formula & space group & experimental value & theory & remark & result \\
\hline
SrZrP2O8 & P-3 & - & DFT-PBEsol & without LO-TO splitting & top zone-centre optical mode 1187 cm⁻¹ \\
omega-phase niobium metal & - & Nb (Im-3m): volume 18.07 Å³/atom (diffraction) & rMS-RPBEl & - & V/N 18 Å3/atom \\
orthorhombic TiBa$_2$OS$_3$ & Immm, No. 71 & - & PBEsol+U & - & V/N 22 Å3/atom \\
Ti4Ta4CrMo & P-1 & - & DFT-HSE06 & - & V/N 17 Å3/atom \\